Q: What does PET-OMAD-S+D3(BJ) (machine-learned potential) give for SrY2O4 in Cmcm?
A: The volume per atom is 14.2 Å³ per atom.
As measured, SrY2O4 (Pnma) has a volume of 14.58 Å³/atom (diffraction).

Q: What does PET-OMat-S (machine-learned potential) give for calcium cadmium silicide (CaCdSi) in P6₃/mmc, no. 194?
A: The lowest Γ-point phonon frequency excluding acoustic modes (imaginary reported as negative) is -90.38 cm^-1.

Q: What does r²SCAN give for ZnCAs₂ in R3̄m, no. 166?
A: The enthalpy of formation is 0.75 eV/atom.

Task: estimate the r²SCAN result for Sn5Pb4Si3 in P3m1 (on the lattice of Sn5Ge4Si3).
Answer: lowest Γ-point phonon frequency excluding acoustic modes (imaginary reported as negative) -30.61 cm^-1

Q: What does HSE give for ordered Hf₀.₅Ti₀.₅Ru in Fm3̄m, no. 225 (ε_biax = +2.4% in the (001) plane)?
A: The lowest Γ-point phonon frequency excluding acoustic modes (imaginary reported as negative) is 166.3 cm^-1.

Task: estimate the r²SCAN result for tin lead silicide (Sn₃Pb₃Si₂) in P3m1, no. 156 (biaxially strained by +1% in the (0001) plane, cell otherwise fixed).
Answer: lowest Γ-point phonon frequency excluding acoustic modes (imaginary reported as negative) 20.67 cm^-1

Task: estimate the r²SCAN result for CaTiTeO₆ in P312, no. 149.
Answer: static εr 13.7

Q: What does HSE give for Fe4Ga3 in I4/mmm?
A: The net magnetization is 1.60 μB/atom.

Q: What does GGA-PBEsol give for the Ni-Cu-Al compound Ni₂CuAl₃ in P3̄m1, no. 164?
A: The elastic stiffness constant C33 is 322.0 GPa, the elastic stiffness constant C44 is 65.98 GPa, the Hill-averaged Poisson ratio is 0.298, the longitudinal sound speed in the polycrystalline material is 6.593 km/s, the transverse sound velocity vt of the polycrystalline aggregate is 3.536 km/s and the Debye temperature from elastic constants is 512.9 K.

Q: What does GGA-PBEsol give for ilmenite-type magnesium metasilicate (uniaxially strained by -0.75% along [11̄00])?
A: The strain energy per atom is 0.568 meV atom⁻¹ and the uniaxial stress (tension positive) is -2.750 GPa.

Task: estimate the GGA-PBEsol result for NiYScSiO₆ in R3, no. 146.
Answer: volume per atom 9.9 Å³ per atom

Q: What does r²SCAN give for Li₂Nb₂Se₃S in P3m1, no. 156 (uniaxially strained by -3% along [112̄0])?
A: The volume per atom is 17.3 Å³ per atom.

Q: What does r²SCAN0 give for InAl5N6 in R3?
A: The computed bandgap is 5.32 eV.

Q: What does PET-OMat-S (machine-learned potential) give for ordered Hf₀.₇₅Ti₀.₂₅Sn₂ in P422, no. 89 (remark: doubtful: the cell and its end members may not have kept one structure)?
A: The ΔH_mix relative to HfSn₂ (I4/mcm) and TiSn₂ (I4/mcm) is 3.604 meV atom⁻¹.

Task: estimate the r²SCAN result for the Zr-Sn compound ZrSn₂ in I4/mcm, no. 140.
Answer: density 6.785 g/cm^3, mean nearest-neighbour distance 3.016 Å, a-axis lattice constant 7.236 Å, c 6.144 Å and mean Zr-site bond distance (CN = 10) 3.027 Å

Q: What does GGA-PBEsol give for CoSn4 in Ccce?
A: The D(E) averaged from about 0.2 eV below to about 0.2 eV above EF is 0.403 states/eV per atom.